Computed values

| formula | symmetry | system | experiment | method | remark | result |
|---|---|---|---|---|---|---|
| VWC₂ | Pmm2 | - | - | DFT (r2SCAN) | - | density 10.87 g/cc; mean NN distance 2.151 Å; lattice parameter a 2.765 Å; b-axis lattice constant 2.874 Å; lattice parameter c 4.975 Å; V-site bond length averaged over the 6 nearest neighbours 2.146 Å |
| YLuO₃ | P3m1 | - | - | DFT (r2SCAN) | - | volume 13 Å³/atom |
| CSi3 | Cmcm | - | - | DFT-PBEsol | - | calculated energy band gap 0.0 eV |
| Na4CuPdF8 | P-1 | - | - | hybrid DFT (HSE06) | - | net spin moment 0.1 μB/atom |
| LaPb₃ | Pm3̄m | - | volume = 30.16 Å³/atom (diffraction) | PBE+SOC | - | volume 31 Å³/atom |
| HgCdSb | F4̄3m | - | - | DFT (LDA) | without LO-TO splitting | maximum zone-center phonon frequency (no LO-TO splitting) 101 1/cm |
| CuSb2GaTe5 | P3m1 | +3.6% biaxial strain in the (0001) plane | - | PBE+D3(BJ) | - | lattice parameter a 4.278 Å; lattice parameter c 15.66 Å; density 6.790 g/cc; mean NN distance 2.924 Å; d_min(Te–first shell) 2.783 Å; largest Te–ligand distance in the first coordination shell 3.139 Å |
| rammelsbergite (NiAs₂) | Pnnm | - | volume = 16.29 Å³/atom (diffraction) | DFT (LDA) | - | volume 16 Å³/atom |
| MoSSe | P-3m1 | - | MoSSe (P3m1): optical gap = 1.78 eV (film, 1 layer, 0 K, photoluminescence of the neutral exciton) | HSE06@PBE | - | calculated energy band gap 1.0 eV |
| In₃Ag₅O₄ | Cm | - | - | MACE-MPA-0 (machine-learned potential) | doubtful: it relaxed to a cell whose proportions differ from the given one's by over 8% | volume 19 Å³/atom |
| tetragonal perovskite PbVO₃ | - | spins alternating (001) planes | - | PBE+D3(BJ) | - | net spin moment 0.0 μB/atom |
| ZrRuAs | P-62m | - | a = 6.586, c = 3.891 Å | DFT-PBEsol | - | density 9.188 g/cc; mean NN distance 2.594 Å; lattice parameter a 6.558 Å; lattice parameter c 3.890 Å; Zr-site bond length averaged over the 15 nearest neighbours 3.044 Å |
| tetragonal AgGaS₂ | - | - | bulk modulus = 67 GPa (chalcopyrite) | DFT-PBEsol | - | compression modulus 73 GPa |
| CuAsSe₂ | I4̄2d | - | CuAsSe2 (phase not stated): formation enthalpy = -73.8 kJ/mol, or -0.191 eV/atom (298 K, EMF) | DFT-PBE | doubtful: it includes the strain energy of another functional's geometry | E_f 0.0 eV atom⁻¹ |
| ZrWSi₂ | Pmmm | - | - | DFT (r2SCAN) | doubtful: it includes the strain energy of another functional's geometry | E_f -0.1 eV atom⁻¹ |
| ordered Si₀.₅Ge₀.₅ | Cm | +3% shear strain between [010] and [001] | - | DFT-PBE | - | electron effective mass m* 0.28 mₑ |
| α-quartz SiO₂ | - | - | SiO2 (amorphous): electron mass = 0.5 m_e (film, tunnelling effective mass, thermally grown thin oxide, Fowler-Nordheim tunnelling) | DFT-PBEsol | - | electron effective mass m* 0.50 mₑ |
| rock-salt PbTe | Fm-3m | at 6 GPa | PbTe (rock-salt, Fm-3m) at ambient pressure: band gap = 0.3 eV | GW (G0W0 from PBE) | - | calculated energy band gap 0.6 eV |
| PdNiGeSi | Pm | - | - | DFT-PBE | doubtful: it includes the strain energy of another functional's geometry | E_f -0.4 eV atom⁻¹ |
| VSi | Cmmm | - | - | DFT-PBEsol | - | density 5.159 g/cc; mean NN distance 2.468 Å; lattice parameter a 3.231 Å; b-axis lattice constant 4.221 Å; lattice parameter c 3.730 Å; V-site bond length averaged over the 12 nearest neighbours 2.647 Å |
| HfO₂ | P6₄22 | at 2 GPa | HfO2 (P21/c) at ambient pressure: volume = 11.53 Å³/atom (diffraction) | PET-OMAD-S (machine-learned potential) | - | volume 18 Å³/atom |
| antifluorite K₂O | - | - | - | DFT (LDA) | - | compression modulus 39 GPa |
| ordered GaSe₀.₂₅S₀.₇₅ | Pm | - | - | DFT-PBEsol | - | mh* (harmonic average over directions) 0.563 mₑ; polycrystalline shear modulus in the Voigt-Reuss-Hill approximation 13.93 GPa; VRH Young's modulus 35.59 GPa; ν (Hill average) 0.277; polycrystalline longitudinal elastic wave velocity vl 3.323 km s⁻¹ |
| CoNiGeSi | Pmn21 | - | - | vdW-DF2 | - | mean density of states in a window of roughly ±0.2 eV centred on EF 0.326 states/eV per atom |
| Fe₃Co₃Si₂ | R3m | -4.5% biaxial strain in the (0001) plane, other dimensions held | - | PET-OMat-S (machine-learned potential) | - | elastic strain energy 77.36 meV atom⁻¹; half-trace of the in-plane stress tensor (compression negative) -27.80 GPa |
| T1-phase NaNbO3 | Cmcm | -4.5% biaxial strain in the (001) plane | unstrained NaNbO3 (Pbcm): smallest direct gap = 4.45 eV (295 K, spectroscopic ellipsometry) | HSE06@PBE | - | calculated smallest direct gap 3.660 eV |
| Si₃As₄ | P4̄3m | - | - | DFT-PBE | - | elastic stiffness constant C44 45.92 GPa; ν (Hill average) 0.229; polycrystalline longitudinal elastic wave velocity vl 5.138 km s⁻¹; transverse elastic wave velocity in the polycrystal 3.045 km s⁻¹; Debye temperature ΘD from the average sound velocity 357.6 K |
| TiSiC₂ | P3m1 | - | - | DFT (LDA) | - | electron effective mass m* 0.89 mₑ |
| Si2N2O | Cmc21 | +2.4% uniaxial strain along [100] | - | GLLB-SC | - | electron effective mass m* 0.48 mₑ |
| Zn2SnGeN4 | Pc | at 2.5 GPa | - | PBE+D3(BJ) | - | calculated smallest direct gap 1.031 eV |
| Ta₂C | R3̄m | - | Ta2C (P-3m1): density = 15.1 g/cm³ (298 K) | DFT-PBEsol | - | density 15.10 g/cc; mean NN distance 2.165 Å; lattice parameter a 3.095 Å; lattice parameter c 14.87 Å; Ta-site bond length averaged over the 3 nearest neighbours 2.165 Å |
| ordered GaTe₀.₅Se₀.₂₅S₀.₂₅ | P3m1 | - | - | MACE-MPA-0+D3(BJ) (machine-learned potential) | - | compression modulus 31 GPa |